How well do first-principles methods describe Sc5Sb3 (Pnma)?

Formation energy. Measurements give -763 kJ/mol, or -0.989 eV per atom (formation enthalpy, give or take 0.029, at 298 K, by direct synthesis calorimetry) and -763.2 kJ/mol, or -0.9888 eV/atom (formation enthalpy, powder, 298 K, high-temperature direct synthesis calorimetry). Calculations give -0.992 eV/atom with r²SCAN+rVV10 and -0.974 eV/atom with DFT (r2SCAN).